- Ta6Mo5Sb in Immm, no. 71: DFT-r2SCAN atomic volume 17.1 A^3/atom
- CaPdO3 in Pnma, no. 62: DFT-r2SCAN atomic volume 11.4 A^3/atom
- Ca5Sn2Sb6 in Pbam, no. 55: r2SCAN+rVV10 atomic volume 30.4 A^3/atom
- Tm3Co11B4 in P6/mmm, no. 191: DFT-r2SCAN atomic volume 11.5 A^3/atom
- C12H18N2O2 in C2/c, no. 15: r2SCAN+rVV10 atomic volume 7.8 A^3/atom
- Ba3Au4Zn2Al2 in P-3m1: DFT-r2SCAN atomic volume 27.1 A^3/atom
- MgCoGa in Imma, no. 74: DFT-r2SCAN atomic volume 14.6 A^3/atom
- Sc2ZrAl2 in Cmcm, no. 63: DFT-r2SCAN atomic volume 20.2 A^3/atom
- CaLaY2Sb4 in P2/m, no. 10: r2SCAN+rVV10 atomic volume 31.6 A^3/atom
- C13H13N3O3 in P-1, no. 2: r2SCAN+rVV10 atomic volume 9.0 A^3/atom
- KAmSe4 in P4/nbm: r2SCAN+rVV10 atomic volume 27.1 A^3/atom
- Na2Mg3SnAs4 in Cm: r2SCAN+rVV10 atomic volume 23.9 A^3/atom
- VNi8 in I4/mmm, no. 139: DFT-r2SCAN atomic volume 10.6 A^3/atom
- La3Ga2Si3 in Cmcm, no. 63: DFT-r2SCAN atomic volume 23.7 A^3/atom
- RuIrZnGe in F-43m, no. 216: DFT-r2SCAN atomic volume 13.5 A^3/atom
- C8H18N4O5 in C2, no. 5: r2SCAN+rVV10 atomic volume 7.9 A^3/atom [measured: volume 8.28 Å³/atom (122 K, diffraction)]